First-principles data

Pt3NiGeSi3 in Pm / PBE / cell volume per atom 15 Å^3/atom
AgAlO2 in R3m, #160, at 3 gigapascals / PBE / cell volume per atom 11 Å^3/atom [measured: AgAlO2 (P63/mmc) at ambient pressure: volume = 11.09 Å³/atom (diffraction)]
CsCl-type CsAu, +2% axial strain in the [110] direction / PBE / cell volume per atom 42 Å^3/atom [measured: unstrained CsAu (Pm-3m): volume = 38.60 Å³/atom (293 K, diffraction)]
LuOs3B2 in P6/mmm, #191, -1.6% isotropic strain within the (10-10) plane / PET-MAD-S 1.6 (machine-learned potential) / cell volume per atom 13 Å^3/atom [measured: unstrained LuOs3B2 (P6/mmm): volume = 13.16 Å³/atom (diffraction)]
SiGe in Pmma, #51 / PBEsol / cell volume per atom 21 Å^3/atom
ScHf3Al12 in P4mm, #99 / PBE / cell volume per atom 17 Å^3/atom
ZrTi3O8 in P2, #3 / r2SCAN / cell volume per atom 11 Å^3/atom
anatase TiO2 in I41/amd, +2% uniaxial strain along [110] / SCAN / cell volume per atom 11 Å^3/atom [measured: unstrained TiO2 (I41/amd): volume = 11.35 Å³/atom (298 K, diffraction)]
Ni3Fe in I4/mmm, #139 / PET-OMat-S (machine-learned potential) / cell volume per atom 11 Å^3/atom [measured: Ni3Fe (Pm-3m): volume = 11.14 Å³/atom (diffraction)]
CoCr2O4 spinel / PBE+U / cell volume per atom 11 Å^3/atom [measured: volume = 10.34 Å³/atom (diffraction)]
Cd3SeTe2 in Imm2, #44, +1.5% isotropic strain within the (001) plane / PET-OMat-S+D3(BJ) (machine-learned potential) / cell volume per atom 33 Å^3/atom
PbGeCO in P3m1 / r2SCAN+rVV10 / cell volume per atom 16 Å^3/atom
BAlAsSb in Pmm2, #25, +1% axial strain in the [010] direction / PET-OMAD-S (machine-learned potential) / cell volume per atom 20 Å^3/atom
AlB5N5P in Cm, #8 / PBE+D3(BJ) / cell volume per atom 12 Å^3/atom
α-MoO3 in Pnma, #62 / rev-vdW-DF2 / cell volume per atom 13 Å^3/atom [measured: volume = 12.68 Å³/atom (diffraction)]
InTe in P-6m2 / PBEsol+D3(BJ) / cell volume per atom 33 Å^3/atom [measured: InTe (Fm-3m): volume = 29.22 Å³/atom (diffraction)]
NaSn2As2 in R-3m / PBEsol / cell volume per atom 25 Å^3/atom [measured: volume = 25.55 Å³/atom (diffraction)]
MgCaO2 in R-3m, #166, -2% isotropic strain within the (11-20) plane / PBEsol / cell volume per atom 11 Å^3/atom
A15 Nb3Ga / MS2 / cell volume per atom 17 Å^3/atom [measured: volume = 17.21 Å³/atom (diffraction)]
Lu2SiO5 in P21/c, -1.5% biaxial strain in the (001) plane / PBE / cell volume per atom 12 Å^3/atom [measured: unstrained Lu2SiO5 (P21/c): volume = 12.04 Å³/atom (diffraction)]
α-Ti, +0.8% isotropic strain within the (0001) plane / LDA / cell volume per atom 16 Å^3/atom [measured: unstrained Ti (P63/mmc): volume = 17.64 Å³/atom (diffraction)]
InGa3As3P in Amm2, #38 / GFN1-xTB (tight binding) / cell volume per atom 24 Å^3/atom
cubic RuTe2 / r2SCAN / cell volume per atom 22 Å^3/atom [measured: volume = 21.75 Å³/atom (diffraction)]
Z-phase NbCrN, -0.5% isotropic strain within the (001) plane / r2SCAN / cell volume per atom 11 Å^3/atom [measured: unstrained NbCrN (P4/nmm): volume = 11.36 Å³/atom (diffraction)]
TaWSSe3 in P3m1, #156 / PBE+D3(BJ) / cell volume per atom 20 Å^3/atom
Zn2SeTe in P3m1, #156, +1.5% isotropic strain within the (11-20) plane / LDA / cell volume per atom 25 Å^3/atom
In4PO4I in C2/m, +2% uniaxial strain along [100] / PET-OMAD-S (machine-learned potential) / cell volume per atom 19 Å^3/atom
FeCoNi2 in Pmm2, #25 / PET-OMat-S (machine-learned potential) / cell volume per atom 11 Å^3/atom
CrCdSTe in P3m1, #156, +0.5% axial strain in the [1-100] direction / PET-OMat-S (machine-learned potential) / cell volume per atom 22 Å^3/atom
rock-salt KCl in Fm-3m / r2SCAN+D3(BJ) / cell volume per atom 30 Å^3/atom [measured: volume = 31.15 Å³/atom (diffraction)]
GdPd2P2 in I4/mmm / PET-OMat-S (machine-learned potential) / cell volume per atom 17 Å^3/atom
RhCuSbAs in P3m1, #156 / PET-OMat-S (machine-learned potential) / cell volume per atom 18 Å^3/atom